First-principles data

Q: What does DFT-PBEsol give for orthorhombic gallium aluminum antimonide Ga7AlSb8 in Pmm2 (-2.4% biaxial strain in the (001) plane)?
A: The volume is 27.9 A^3/atom.

Q: What does rev-vdW-DF2 give for brookite TiO2?
A: The calculated energy band gap is 2.26 eV.
Experiment gives it a band gap of 3.0 eV (brookite).

Q: What does DFT-PBE give for tetragonal lanthanum yttrium cobalt silicide LaY3Co4Si4 in P4mm?
A: The formation energy from the elements is -0.74 eV/atom.

Task: estimate the PBE+U result for Ba6VMn3O14 in Amm2.
Answer: net magnetic moment μ 0.42 μB per atom

Q: What does DFT-PBEsol give for orthorhombic yttrium scandium aluminum nitride YSc2AlN4 in Cccm?
A: The formation energy from the elements is -1.67 eV/atom.

Task: estimate the DFT-PBE result for hcp Sc.
Answer: DOS near E_F (about ±0.2 eV) 2.021 states/eV per atom, Hill shear modulus 31.91 GPa, Hill Young's modulus E_H 80.05 GPa, C11 100.2 GPa, C12 37.63 GPa and C13 28.21 GPa
As measured, Sc (P63/mmc) has a shear modulus of 29 GPa (polycrystal, 296 K), a Young's modulus of 74.4 GPa (α, 300 K), a C11 of 98.6 GPa (single crystal, 300 K), a C12 of 45.7 GPa (hcp, single crystal, 298 K) and a C13 of 29.4 GPa (single crystal).

Task: estimate the DFT (LDA) result for orthorhombic Fe-Co-Ni compound Fe3Co2Ni7 in Amm2 (+2% uniaxial strain along [001]).
Answer: DOS near E_F (about ±0.4 eV) 0.888 states/eV per atom, near-E_F spin polarization -44.96 % and highest spin magnetic moment among all atomic sites 2.658 μB

Task: estimate the DFT-PBEsol result for monoclinic ZnSiO3 in Cm (-2% uniaxial strain along [001]).
Answer: volume 10.0 A^3/atom
In experiments on unstrained ZnSiO3 (C2/c), the volume is 11.05 Å³/atom (diffraction).

Task: estimate the PW91 result for GaN in P63/mmc.
Answer: bulk modulus B_0 217 GPa
Experimentally, GaN (hexagonal, P63mc) has a bulk modulus of 188 GPa.

Task: estimate the MACE-MPA-0 (machine-learned potential) result for monoclinic indium copper oxide InCu7O4 in C2/m (-2% biaxial strain in the (001) plane).
Answer: strain-induced change in total energy 1.741 meV atom⁻¹ and mean in-plane stress (negative in compression) -0.961 GPa

Task: estimate the GFN1-xTB (tight binding) result for trigonal Bi7AsSe4 in P3m1.
Answer: volume 27.3 A^3/atom

Q: What does optB88-vdW give for orthorhombic tin zirconium hafnium oxide Sn2ZrHfO6 in Pmm2?
A: The calculated minimum vertical band gap is 2.157 eV.

Q: What does DFT (LDA) give for orthorhombic cobalt copper antimonide CoCuSb6 in Pmn21 (+1.5% uniaxial strain along [010])?
A: The volume is 23.0 A^3/atom.

Task: estimate the DFT-PBEsol result for Nb2CIn MAX phase.
Answer: DOS near E_F (about ±0.2 eV) 0.443 states/eV per atom

Task: estimate the PET-OMat-S (machine-learned potential) result for rhombohedral SiGe in R3m (-0.5% biaxial strain in the (11-20) plane).
Answer: volume 21.8 A^3/atom

Q: What does optB86b-vdW give for orthorhombic Fe-Pt-Pd-Ni compound FePtPdNi in Pmmm (+1% uniaxial strain along [001])?
A: The net magnetic moment μ is 1.16 μB per atom.